DFT results

When Mg6ZnAl in Amm2 is calculated with r2SCAN, the DOS near E_F (about ±0.2 eV) is 0.344 states/eV per atom.
We ran AM05 on L10 FePt and found that its total magnetic moment per atom is 1.61 μB per atom. As measured, it has a net moment of 1.7 μB/atom.
When ZrV3C4 in Pm-3m is calculated with LDA, the calculated VBM–CBM gap is 0.00 eV.
We ran revM06 on GaAl2Sb3 in Imm2 and found that its calculated smallest valence-to-conduction band gap at the same k-point is 2.788 eV.